Computed values

Crystal	Space group	System	Theory	Remark	Result	expt.
Sn$_{3}$Se$_{2}$Te	Cmc2$_{1}$, #36	-	rev-vdW-DF2	-	formation energy from the elements -0.28 eV/atom	-
scheelite-type potassium pertechnetate	-	(001) in-plane biaxial strain of -1.6%	PET-OMat-S (machine-learned potential)	-	cell volume per atom 17.8 Å³ per atom	unstrained KTcO4 (I41/a): volume 16.99 Å³/atom (diffraction)
SrNiCuSi	P6$_{3}$mc, #186	uniaxial ε_[11$\bar{2}$0] = +1.6%, ε$_{⊥}$ = 0	MACE-MPA-0 (machine-learned potential)	-	total energy per atom referenced to zero strain 2.538 meV atom⁻¹; uniaxial stress (+ tensile, − compressive) 2.579 GPa	-
V$_{3}$MoGe$_{8}$	Immm, #71	-	GGA-PBEsol	-	formation energy from the elements -0.24 eV/atom	-
MnNi2	P21/m	-1.5% uniaxial strain along [100]	GGA-PBEsol	-	maximum first-shell bond length around nickel 2.503 Å; average transverse strain 0.385 %	-
Rb$_{2}$SrF$_{2}$I$_{2}$	I4/mmm, #139	in the Rb$_{2}$CaF$_{2}$I$_{2}$ lattice	PBEsol+D3(BJ)	-	calculated direct band gap 3.931 eV	-
BaCaZn2	R3m	-	PET-MAD-S 1.6 (machine-learned potential)	-	cell volume per atom 33.9 Å³ per atom	-
manganese mononitride	I4/mmm, #139	+2% biaxial (100) strain at constant perpendicular cell length	mBEEF	-	DOS near E$_{F}$ (about ±0.4 eV) 0.299 states/eV per atom; maximum spin magnetic moment on a single atom 3.552 μB	unstrained MnN (θ, tetragonally distorted rocksalt, I4/mmm): ordered moment 3.3 μB (for Mn, 298 K, neutron powder diffraction)
RbHgTlCl$_{6}$	P312, #149	-	BLYP	-	lowest optical-branch frequency at the BZ center (negative for an imaginary mode) 32.76 cm-1	-
FeCo$_{3}$Pt$_{2}$Ni$_{2}$	P$\bar{4}$m2, #115	pressure: 4 GPa	GGA-PBEsol	-	magnetic moment per atom 1.27 μB/atom	-
CsWSO$_{6}$	P312, #149	-	GGA-PBEsol	-	cell volume per atom 15.8 Å³ per atom	-
Ta$_{2}$MoO$_{8}$	Cmm2, #35	under +2.25% shear between [010] and [001]	SCAN	doubtful: the cells may differ in a second way, such as a distortion that only some of them made, so their differences needn't come from the stated change	electron band mass 1.79 m_e	-
Rh$_{2}$CoRuAl$_{4}$	R$\bar{3}$m, #166	-	PET-OMat-S (machine-learned potential)	-	C44 105.4 GPa; ν (Hill average) 0.256; speed of sound (longitudinal, polycrystalline) 6.651 km/s; v$_{t}$ (polycrystal) 3.811 km/s; Debye temperature from elastic constants 535.4 K	-
Cr$_{5}$Ni$_{3}$	Cmmm, #65	-	LDA	-	DOS near E$_{F}$ (about ±0.2 eV) 1.014 states/eV per atom	-
BaSrZn$_{2}$Cl$_{8}$	I$\bar{4}$, #82	-	DD-r²SCANH	-	absorption edge at α = 10 μm⁻¹ 8.139 eV; reflectivity R(λ = 589 nm) 6.318 %; refractive index at 589 nm 1.671; k (589 nm) 0.000; refractive index at 193 nm 1.862; k (193 nm) 0.000	-
CsNaMnH$_{6}$	F$\bar{4}$3m, #216	-	TASK	-	maximum spin magnetic moment on a single atom 3.388 μB	-